crystal & space group & system & experiment & functional & remark & calculated band gap [eV] \\
\hline
ScHf6TaGe16 & C2 & - & - & GGA-PBEsol & - & 0.00 \\
LiBe2BO4 & I-42m & - & - & an optimally tuned hybrid & - & 10.48 \\
SrGeTeO6 & P312 & - & - & HSE & - & 5.18 \\
Ag2HgI4 & P2/m & - & Ag2HgI4 (I-4): band gap 2.45 eV (nanostructure, diffuse reflectance) & HSE06+D3 & - & 1.62 \\
SrMnGe & P4/nmm & - & - & HSE & - & 0.26 \\
RaBi2Te4 & Pnma & - & - & HSE & - & 1.30 \\
Ag2CuPS4 & I-42m & - & - & HSE & - & 1.42 \\
CuSc15O16(SeO3)8 & P1 & - & - & HSE & - & 2.71 \\
CaZn3Ti4O12 & Im-3 & - & - & HSE & - & 3.62 \\
Li2MgBr4 & Fmmm & - & - & DD-r2SCANH with spin-orbit coupling & - & 6.65 \\
hexagonal Dy(OH)3 & - & - & - & HSE & 4f levels left out & 5.54 \\
NaLiBe3O4 & C2/m & - & - & r²SCAN & - & 5.67 \\
Mo8TcS15 & P3m1 & - & - & HSE & - & 0.99 \\
Si6C6H7 & Cm & - & - & evGW0 & - & 4.28 \\
KCu & Fm-3m & nonmagnetic calculation & - & r²SCAN & - & 1.38 \\
KHf8C2N8 & Pm & nonmagnetic calculation & - & r²SCAN & - & 0.00 \\
PbAsO2Cl & P2_12_12_1 & - & - & HSE & - & 4.48 \\
K3GaCrN4 & Pnna & - & - & HSE & - & 2.05 \\
Lu2Hf3Ta2O14 & C2/m & - & - & r²SCAN & - & 3.36 \\
TiTcO4 & P-42_1m & - & - & HSE & - & 2.16 \\
Gd2RuO6 & P2_12_12_1 & - & - & HSE & - & 1.44 \\
Sc2Mo3O12 & P-42_1m & - & - & HSE & - & 4.64 \\
LiYO2 & R-3m & - & - & GW (G0W0 from r2SCAN) & - & 6.87 \\
MgIn2Se2S2 & R-3m & - & - & HSE & - & 2.14 \\